Simulation summary

Compound & Symmetry & lab value & Theory & Volume [Å³ per atom] \\
\hline
Hf2S4Se4SnTi & C2/m & - & r2SCAN+rVV10 & 23 \\
Li2O3Si & Cc & Li2O3Si (Cmc21): volume = 9.83 Å³/atom (298 K, diffraction) & SevenNet-l3i5 (machine-learned potential) & 10 \\